Simulation summary

| Compound | Symmetry | Case | Method | Remark | Result | observed |
|---|---|---|---|---|---|---|
| BaAu2As2 | P21/m, No. 11 | - | PBEsol | doubtful | ρ_calc 10.10 g/cm³ | - |
| SrCaPt3Zn | R3m, No. 160 | - | PBEsol+SOC | - | computed bandgap 0.00 eV | - |
| Ni5Sn | Cmmm, No. 65 | - | PBEsol | - | total magnetic moment per atom 0.05 μB/atom | - |
| Y2AgSi | Amm2, No. 38 | - | HSE03 | without LO-TO splitting | highest-frequency Γ mode without LO–TO splitting 256 cm-1 | - |
| PdAlTe4 | C2/m, No. 12 | -2.4% (001) biaxial strain | r2SCAN | - | unit-cell parameter a 12.58 Å; b-axis length 3.976 Å; unit-cell edge length c 7.021 Å; ρ_calc 6.798 g/cm³; mean distance to the closest neighbouring atom 2.715 Å; shortest center-to-vertex distance in the Te coordination polyhedron 2.687 Å | - |
| K2TiRuO6 | Amm2 | - | LDA | - | mean density of states in a window of roughly ±0.2 eV centred on E_F 0.259 states/eV per atom | - |
| Fr2RbBiH3F3 | Fmm2, No. 42 | - | PBEsol | doubtful: the cell and its end members may not have kept one structure | ΔE_mix vs. Fm-3m Fr2RbBiF6 and Fm-3m Fr2RbBiH6 10.50 meV/atom | - |
| Mg2InSbO6 | R3, No. 146 | - | SCAN | - | electron band mass 0.32 m0 | - |
| Sr2Sb2O2S3 | C2/m, No. 12 | - | PBEsol | - | formation energy from the elements -1.60 eV/atom | - |
| Ta5Pd2 | I4/mmm, No. 139 | +2.4% (001) biaxial strain | r2SCAN | - | unit-cell parameter a 3.364 Å; unit-cell edge length c 21.53 Å; ρ_calc 15.24 g/cm³; mean distance to the closest neighbouring atom 2.792 Å; shortest center-to-vertex distance in the Pd coordination polyhedron 2.739 Å; longest center-to-vertex distance in the Pd coordination polyhedron 3.364 Å | - |
| LaCoNiP2 | I-4m2, No. 119 | +2% biaxial strain in (001), no Poisson relaxation | PBEsol | - | total magnetic moment per atom 0.21 μB/atom | - |
| HfTa3CN3 | P3m1, No. 156 | - | r2SCAN | - | mean density of states in a window of roughly ±0.2 eV centred on E_F 0.357 states/eV per atom | - |
| Pb3Si2 | R-3m | - | r2SCAN | - | lowest ω_opt(Γ) (< 0 if imaginary) 17.72 cm-1 | - |
| ε-titanium monoxide | - | - | AM05+U | - | computed bandgap 0.00 eV | - |
| cubic boron arsenide | F-43m, No. 216 | +2% (110) biaxial strain | r2SCAN | - | lowest ω_opt(Γ) (< 0 if imaginary) 661.5 cm-1; lattice thermal conductivity at 300 K, averaged over x, y and z 1230 W/m-K; direction-averaged lattice contribution to the thermal conductivity at 300 K with every element isotopically pure 1436 W/m-K | unstrained BAs (zincblende, F-43m): thermal conductivity = 1300 W/(m K) (single crystal, 298 K) |
| Fe6ZnSi | P4/mmm, No. 123 | - | HISS | - | total magnetic moment per atom 2.17 μB/atom | - |
| ordered Sn0.25Ge0.75Se0.25Te0.75 | R3m, No. 160 | - | LDA | - | electron band mass 0.13 m0 | - |
| aluminum niobate | I-4m2, No. 119 | +1% (001) biaxial strain | r2SCAN | - | lowest ω_opt(Γ) (< 0 if imaginary) 162.1 cm-1; lattice thermal conductivity at 300 K, averaged over x, y and z 14.01 W/m-K; 300 K lattice thermal conductivity (LTC) transverse to the c axis 16.39 W/m-K; lattice thermal conductivity in the c direction at 300 K 9.258 W/m-K; direction-averaged lattice contribution to the thermal conductivity at 300 K with every element isotopically pure 14.02 W/m-K | unstrained AlNbO4 (C2/m): thermal conductivity = 2 W/(m K) (polycrystal, 90.6% dense, 298 K, laser flash with DSC heat capacity) |
| Ca2PbTe3 | Immm | - | HSE06 | - | ρ_calc 5.560 g/cm³; mean distance to the closest neighbouring atom 3.202 Å; mean bond length at the Pb site for 6-fold coordination 3.243 Å | - |
| AlIn3NP3 | Cm, No. 8 | strained +3.6% in shear between [100] and [010] | PBE0 | - | computed bandgap 1.09 eV | - |
| ordered In0.5Al0.5N | Pmn21, No. 31 | - | optB86b-vdW | - | computed bandgap 1.10 eV | In0.5Al0.5N (alloy, wurtzite, P63mc): optical gap = 2.56 eV (film, sputtered on sapphire, degenerate n-type 10^20-10^21 cm-3, Burstein-Moss shifted) |
| BaMg2As2 | I4/mmm, No. 139 | - | HSE06 | - | computed smallest direct gap 1.764 eV | - |
| WPt2Ni | I-4m2, No. 119 | - | PBEsol | - | computed bandgap 0.00 eV | - |
| CuAu-ordered copper indium sulfide | P-4m2, No. 115 | +1.5% (110) biaxial strain | PBEsol | - | lowest ω_opt(Γ) (< 0 if imaginary) 65.56 cm-1 | - |